Q: What does r²SCAN+rVV10 give for vanadium diselenide (space group No. 160)?
A: The crystal density is 5.63 g cm⁻³, the decomposition energy (negative if stable) is 5 meV atom⁻¹ and the atomisation energy per atom is 4.30 eV atom⁻¹.

Task: estimate the r²SCAN+rVV10 result for ScMo (space group Pm-3m).
Answer: atomic volume 18.5 Å3/atom

Task: estimate the the study of a defect in HSE06 (with r²SCAN+rVV10's lattice and size correction) result for V on Bi's site in Bi2SnS4 (space group R-3m).
Answer: donor level below the CBM (HSE06) 0.72 eV, acceptor transition level of the defect above the valence band maximum (HSE06) 0.74 eV and min(E$_T$ − E$_V$, E$_C$ − E$_T$) for the deepest defect level in HSE06 0.30 eV

Task: estimate the r2SCAN result for the (310) surface of Th$_2$MgGe$_2$ (space group No. 127).
Answer: electron work function 3.43 eV

Task: estimate the HSE06 result for Cu$_2$In$_2$Se$_3$S (space group No. 5).
Answer: p-type Fermi surface complexity factor calculated with the HSE06 hybrid functional 1.2, m$_h$* in the lightest direction (HSE06) 0.70 m0, m$_h$* in the heaviest direction (HSE06) 0.92 m0, smallest HSE06-calculated vertical energy distance from the hole band to the next band near the VB edge 0.02 eV, assured p-type complexity factor at the HSE06 level 1.2 and assured DOS mass m$_d$* for holes from HSE06 0.90 m0

Q: What does r²SCAN+rVV10 give for Li$_7$NbO$_6$ (space group No. 146)?
A: The atomic volume is 9.1 Å3/atom.

Q: What does r2SCAN give for the (211) surface of PrPt2Zn4 (space group P42/mnm)?
A: The electron work function is 3.97 eV.

Task: estimate the r²SCAN+U result for Mg$_4$Mo$_2$O$_9$ (space group No. 15).
Answer: magnetic moment 0.13 μB per atom

Q: What does PBEsol give for Zr$_9$O$_2$N$_4$ (space group No. 12)?
A: The G is 92 GPa and the elastic modulus (E) is 239 GPa.

Q: What does r2SCAN give for the (010) surface of CsDyBeTe$_3$ (space group No. 63) (remark: 4f levels left out)?
A: The ionization potential is 2.45 eV.

Q: What does r²SCAN with independent particles and HSE06's gap give for TiSn$_2$O$_6$ (space group No. 136) (gap: HSE06, wavelength: 589, thickness: 500)?
A: The variation of the optical absorption onset with polarisation is 0.33 eV, the α(589 nm) is 0.00 per μm, the theoretical maximum solar cell efficiency for a film 500 nm thick is 0.0 %, the IPA optical dielectric constant is 4.32 and the Abbe's number is 27.1.

Task: estimate the r2SCAN result for RuIr7 (space group Fm-3m).
Answer: crystal density 21.26 g cm⁻³, decomposition energy (negative if stable) 6 meV atom⁻¹, atomisation energy per atom 7.05 eV atom⁻¹ and density of states at the Fermi level 0.83 per eV per atom

Task: estimate the r²SCAN+rVV10 result for Cu$_2$MgSiSe$_3$S (space group No. 8).
Answer: atomic volume 20.8 Å3/atom

Task: estimate the r2SCAN result for TbNb2Al4 (space group I4/mmm) (remark: 4f moments left out).
Answer: magnetic moment 0.00 μB per atom

Task: estimate the r2SCAN result for Zr$_{32}$GeTe$_{31}$ (space group No. 8).
Answer: crystal density 7.31 g cm⁻³, decomposition energy (negative if stable) 38 meV atom⁻¹, atomisation energy per atom 5.00 eV atom⁻¹ and density of states at the Fermi level 0.33 per eV per atom

Task: estimate the r²SCAN0 result for rock-salt CaO (space group Fm-3m).
Answer: computed minimum direct energy gap 6.86 eV, crystal density 3.41 g cm⁻³ and decomposition energy (negative if stable) -983 meV atom⁻¹
In experiments on CaO (Fm-3m), the smallest direct gap is 6.88 eV (NaCl type, single crystal, 2 K, direct gap at X point) and the density is 3.4 g/cm³ (cubic, 293 K).

Task: estimate the PBEsol result for Sc$_3$Bi$_2$S (space group No. 71).
Answer: bulk elastic modulus 74 GPa

Task: estimate the r2SCAN result for Sr4Pt (space group Cmce).
Answer: ΔH$_f$ -0.47 eV atom⁻¹

Task: estimate the r2SCAN result for the (10$\bar{1}$0) surface of Lu$_3$C$_2$Sb (space group No. 194).
Answer: electron work function 3.68 eV

Task: estimate the r2SCAN result for RbLiSe$_2$O$_7$ (space group No. 2).
Answer: atomic volume 15.3 Å3/atom

Q: What does r2SCAN give for the (114) surface of WPd$_7$ (space group No. 139)?
A: The electron work function is 5.03 eV.

Task: estimate the r2SCAN result for orthorhombic zinc germanium nitride (spin polarization neglected).
Answer: atomic volume 11.3 Å3/atom
Experiment gives ZnGeN2 (Pna21) a volume of 11.40 Å³/atom (diffraction).

Task: estimate the DD-r²SCANH with spin-orbit coupling result for barium hexathiohypodiphosphate (space group No. 14).
Answer: computed bandgap 5.01 eV
When Ba2P2S6 (P21/c) is measured, the band gap is 4.3 eV (powder, 295 K, UV-vis diffuse reflectance).

Q: What does r2SCAN give for the (100) surface of gamma-nickel orthosilicate?
A: The specific surface energy is 1.55 J/m².